Computed values

rVV10 predicts that ZrWS2Te2 in P3m1 (at 2 GPa) has a volume of 23.4 Å³/atom.

MACE-MPA-0 (machine-learned potential) predicts that SnGeSTe in R3m has a volume of 27.4 Å³/atom.

DFT-r2SCAN gives NbV3Se10 in P1 a volume of 21.7 Å³/atom.

MACE-MPA-0 (machine-learned potential) predicts that AcHgO6I in P312 (-3% biaxial strain in the (0001) plane) has a volume of 15.8 Å³/atom.

DFT-PBEsol gives ordered Hf0.5Zr0.5GeO4 in I-4m2 (-1.5% biaxial strain in the (100) plane) a volume of 11.4 Å³/atom.

DFT-HSE06 predicts that Nb4C3 in C2/m has a volume of 12.3 Å³/atom.

SevenNet-0 (machine-learned potential) predicts that ZnHf4InC2 in P-6m2 has a volume of 17.3 Å³/atom.

DFT-r2SCAN gives ordered Cd0.5Mg0.5Se0.25S0.75 in C2 a volume of 24.8 Å³/atom.

rev-vdW-DF2 gives Sc2Zr2Cu in I4/mmm a volume of 20.5 Å³/atom.

CHGNet 0.3.0 (machine-learned potential) gives In4CN2O in I-42m a volume of 16.8 Å³/atom.

DFT-PBEsol predicts that Rb2CdF2Cl2 in I4/mmm (at 3 GPa) has a volume of 21.5 Å³/atom.

PET-MAD-S 1.6+D3(BJ) (machine-learned potential) predicts that Cs2ScLuS4 in P-3m1 has a volume of 26.3 Å³/atom.

r2SCAN-L gives Ga2AlP2As in I-4m2 (-1.5% biaxial strain in the (001) plane) a volume of 20.8 Å³/atom.

r2SCAN-L gives CuPd2Sn in Fm-3m a volume of 15.7 Å³/atom.

DFT-PBEsol gives SnPb3STeSe2 in Pmm2 (+1% uniaxial strain along [100]) a volume of 28.9 Å³/atom.

SevenNet-l3i5 (machine-learned potential) gives MgFePt2 in P4/mmm (remark: doubtful: it relaxed to a cell whose proportions differ from the given one's by over 8%) a volume of 14.4 Å³/atom.

SevenNet-0 (machine-learned potential) gives Ba3LaO4 in C2/m (-3% biaxial strain in the (001) plane) a volume of 20.5 Å³/atom.

DFT-r2SCAN predicts that HfZr2BC in C2/c has a volume of 16.2 Å³/atom.

MACE-MPA-0 (machine-learned potential) predicts that Cu2CdSnS2Te2 in C2 has a volume of 26.1 Å³/atom.

Hartree-Fock gives ordered In0.5Ga0.5S in I4/mcm a volume of 27.9 Å³/atom.

DFT (LDA) predicts that In2GaTe2Se in P-3m1 (-1.5% biaxial strain in the (11-20) plane) has a volume of 24.7 Å³/atom.

DFT-PBEsol gives In4Bi in P-3m1 a volume of 26.9 Å³/atom.

DFT-PBEsol predicts that CdSiF6 in R-3 has a volume of 12.6 Å³/atom.

BEEF-vdW predicts that ordered Na0.75Li0.25Cl0.75Br0.25 in P4/mmm has a volume of 23.0 Å³/atom.

vdW-DF3-opt1 predicts that ordered Hg0.5Mg0.5Se in Pmc2_1 (+3.6% biaxial strain in the (001) plane) has a volume of 28.8 Å³/atom.

r2SCAN+D4 predicts that GaAlAsSb in P3m1 (-3.6% biaxial strain in the (0001) plane) has a volume of 24.1 Å³/atom.

HISS gives Hf2SnN in R-3m a volume of 16.7 Å³/atom.

When CdS (F-43m) is measured, the volume is 24.81 Å³/atom (diffraction). DFT-PBEsol predicts that zinc-blende CdS in F-43m has a volume of 24.7 Å³/atom.

DFT-HSE06 gives ZnNi5V4O16 in C2/m a volume of 10.8 Å³/atom.

PET-MAD-S 1.6+D3(BJ) (machine-learned potential) predicts that ordered Al0.5In0.5SiS3 in Cm has a volume of 20.7 Å³/atom.

PET-OMat-S (machine-learned potential) predicts that ZnAlBiTe in R3m has a volume of 31.7 Å³/atom.

SOGGA11 predicts that MoPd3 in P6_3/mmc has a volume of 15.1 Å³/atom.